DFT results

Ni
functional: AM05
C12: 187.6 GPa
C44: 159.7 GPa
maximum local spin moment: 0.680 μ_B
Hill-averaged Poisson ratio: 0.289
longitudinal wave speed c_L in a polycrystal: 6.411 km s⁻¹
v_t (polycrystal): 3.492 km s⁻¹
experiment: C12 = 150 GPa (10 MHz pulse-echo), C44 = 124.7 GPa (single crystal, 293 K, adiabatic), ordered moment = 0.6 μB (for Ni, reduced to saturation at 0 K), Poisson's ratio = 0.3 (annealed), longitudinal speed of sound = 6.04 km/s (polycrystal, 295 K), transverse speed of sound = 2.96 km/s (293 K, isotropic solid)